DFT results

| Compound | Symmetry | Case | expt. | Functional | Result |
|---|---|---|---|---|---|
| TaReMo2P4 | Pmm2, orthorhombic | -1% isotropic strain within the (001) plane | - | DFT (PBE) | a 3.166 Å; lattice parameter b 3.222 Å; lattice constant c 11.47 Å; volumetric mass density 9.691 g/cm3; mean nearest-neighbour (NN) spacing 2.457 Å; smallest first-neighbour distance of phosphorus 2.449 Å |
| hafnium germanate | I41/a, tetragonal | - | a = 4.862, c = 10.497 Å | r2SCAN meta-GGA | a 4.847 Å; lattice constant c 10.48 Å; volumetric mass density 8.503 g/cm3; mean nearest-neighbour (NN) spacing 1.833 Å; smallest first-neighbour distance of hafnium 2.119 Å; longest Hf bond length in the first coordination shell 2.248 Å |